Simulation summary

When CaIrRhO6 (P312, No. 149) is calculated with MS-PBEl, the volume is 13.2 Å³/atom.
We ran PET-OMat-S+D3(BJ) (machine-learned potential) on CaS3 (Aea2, No. 41) and found that its volume is 21.4 Å³/atom.
We ran r²SCAN on Ti5VAu2 (P-4m2) and found that its volume is 16.0 Å³/atom.
We ran HSE06 on Sn3GeSi (R3m, No. 160) and found that its volume is 29.3 Å³/atom.
We ran MACE-MPA-0 (machine-learned potential) on Sr2SnO4 (Cmce, No. 64) and found that its volume is 15.3 Å³/atom.
When TiW5 (P-3m1, No. 164) is calculated with LDA, the volume is 15.2 Å³/atom.
We ran LDA on Cd3ZnS3Te (Pm) (+0.5% biaxial strain in the (010) plane) and found that its volume is 25.1 Å³/atom.
We ran LDA on Cs2HgClBr3 (Immm, No. 71) and found that its volume is 35.4 Å³/atom.
As measured, PbHfO3 (Pbam) has a volume of 14.10 Å³/atom (100 K, diffraction). When PbHfO3 (R3m, No. 160) is calculated with HSE12s, the volume is 14.1 Å³/atom.
We ran MACE-MPA-0 (machine-learned potential) on Y5Ge2O12 (C2/m, No. 12) and found that its volume is 13.3 Å³/atom.
We ran BEEF-vdW on HfZrTi2Ta4Ge4 (Amm2, No. 38) (at 16 GPa) and found that its volume is 16.5 Å³/atom.
Experiment gives VB2 (P6/mmm) a volume of 7.82 Å³/atom (diffraction). We ran r²SCAN on AlB2-type VB2 (P6/mmm, No. 191) and found that its volume is 7.8 Å³/atom.
We ran PBEsol on Hf4GaPC2 (P-6m2) and found that its volume is 15.4 Å³/atom.
When Ag2In2SeS3 (C2) is calculated with PBEsol, the volume is 24.6 Å³/atom.
We ran MACE-MPA-0+D3(BJ) (machine-learned potential) on Hf2PtS4Se2 (P3m1, No. 156) and found that its volume is 21.4 Å³/atom.
When CaTl2Br4 (C2/m, No. 12) is calculated with HSE06, the volume is 36.6 Å³/atom.